Calculated properties

BiAlTeO6 [P312]; r²SCAN+rVV10; crystal elongation from the Wulff construction 1; degree of flatness of the equilibrium particle shape 1.2; proportion of the equilibrium particle surface occupied by the dominant facet type 34 %; average surface energy γ_avg of the Wulff particle 1.20 J/m2; formation energy E_f of 5 nm NPs -1.781 eV per atom; sphericity Ψ of the equilibrium particle shape 0.942
MnIrO4 (101) [I41md]; r2SCAN meta-GGA (remark: may be polar); surface energy 1.9 J/m2
MgSiSbP [I212121]; r²SCANh; V/N 25 A^3/atom
MgGa3As3Te [R3m]; r²SCAN+rVV10; magnetic moment 0.0 μB/atom
Mn11Sb8 [Pnma]; r2SCAN meta-GGA; heat of formation 0.0 eV per atom
Na4WO5 [P-1]; r2SCAN meta-GGA; self-trapped electron level depth 2.02 eV; EST (electron) 0.87 eV
K3NaFe2O8 [P-3m1]; r²SCAN+U; modulus of rigidity 20 GPa; Young's modulus 51 GPa
LuYO2F2 [R3m]; an estimate of Ce³⁺'s light (r²SCAN+U ΔSCF and a learned potential's force constants, scaled to measurement); estimated Ce³⁺ 5d→4f emission energy 3.20 eV